DFT results

| Crystal | Space group | Theory | Calculated bandgap energy [eV] | experiment |
|---|---|---|---|---|
| hexagonal C3 N6 Sc2 | P6_3/mcm | DD-r2SCANH | 4.75 | - |
| tetragonal C4 O4 Zn1 | I-4 | DFT-HSE06 | 3.50 | - |
| ZrTiO4 | Cmm2 | DD-r2SCANH with spin-orbit coupling | 4.71 | ZrTiO4 (alloy, Pbcn): band gap = 3.65 eV (diffuse reflectance at room temperature) |
| ferroelectric LiTaO3 | - | r2SCAN+rVV10 | 4.38 | band gap = 4.7 eV |